| formula | space group | case | measured | theory | atomic volume [Å³ per atom] |
|---|---|---|---|---|---|
| NiSn | Cmcm, #63 | - | NiSn (P63/mmc): volume = 18.18 Å³/atom (diffraction) | r2SCAN meta-GGA | 16 |
| NbOs | P4/mmm, #123 | - | - | r2SCAN meta-GGA | 16 |
| Y₂GaRhW₂O₁₂ | P2₁, #4 | - | - | r2SCAN meta-GGA | 12 |
| Li₄Pt(C₆H₄O₂N)(C₆H₄O₃N)₃·4H₂O | P1, #1 | - | - | r²SCAN+D4 | 9 |
| Li₂RhAs | F4̄3m, #216 | - | - | r²SCAN+rVV10 | 13 |
| Pt6InSb | Fm-3m | - | - | r2SCAN meta-GGA | 16 |
| Zr₃Ru₄Bi | Im3̄m, #229 | - | - | r²SCAN+rVV10 | 17 |
| SrNb₂O₄ | Pbcm, #57 | - | - | r2SCAN meta-GGA | 13 |
| SnNbO3F | Pna21 | - | - | r2SCAN meta-GGA | 14 |
| Ti₉W₂O₂₄ | P2₁, #4 | - | - | r²SCAN+U | 11 |
| Ni₃Ge₂Si | P2₁/c, #14 | - | - | DFT (PBEsol) | 13 |
| LiAg₃Ge₂O₆ | P6₃/mcm, #193 | - | - | r2SCAN meta-GGA | 11 |
| Pb5Cd3S8 | R-3m | - | - | r²SCAN+rVV10 | 24 |
| TiAl12 | Im-3 | - | - | r2SCAN meta-GGA | 17 |
| Hf₄Ta₁₂InSe₇ | P4mm, #99 | - | - | r²SCAN+rVV10 | 19 |
| Cu₂Ti₅O₁₁ | P1̄, #2 | non-spin-polarized | - | r²SCAN+U | 13 |
| UN2 | Fm-3m | - | volume = 12.48 Å³/atom (diffraction) | r2SCAN meta-GGA | 12 |
| Ba3PdV4(PO4)8 | P1 | - | - | r²SCAN+U | 14 |
| Ti₄Pt₂B₉ | P3m1, #156 | - | - | r2SCAN meta-GGA | 10 |
| Ac2Th2O7 | Fd-3m | no spin | - | r2SCAN meta-GGA | 18 |
| Na₇Li | Fm3̄m, #225 | - | - | r2SCAN meta-GGA | 36 |
| Sm2MnRhO6 | P21/c | - | - | r2SCAN meta-GGA | 12 |
| Bi₃TeS₂ | P3̄m1, #164 | - | - | r²SCAN+rVV10 | 30 |
| Lu₂CuAl₃ | R3̄m, #166 | - | - | r2SCAN meta-GGA | 18 |